DFT-PBEsol run on tetragonal RuWN [P4/nmm] finished: bulk modulus = 360 GPa
DFT-PBEsol run on beta-HgS [F-43m], at 1 GPa finished: bulk modulus = 65 GPa [experimental value: HgS (cinnabar, P3121) at ambient pressure: bulk modulus 19.4 GPa (powder, compressibility data)]
PET-OMAD-S (machine-learned potential) run on tetragonal HfZrSi₂O₈ [I4̄m2] finished: bulk modulus = 218 GPa
PET-OMAD-S (machine-learned potential) run on tetragonal GaYN₂ [P4̄m2] finished: bulk modulus = 136 GPa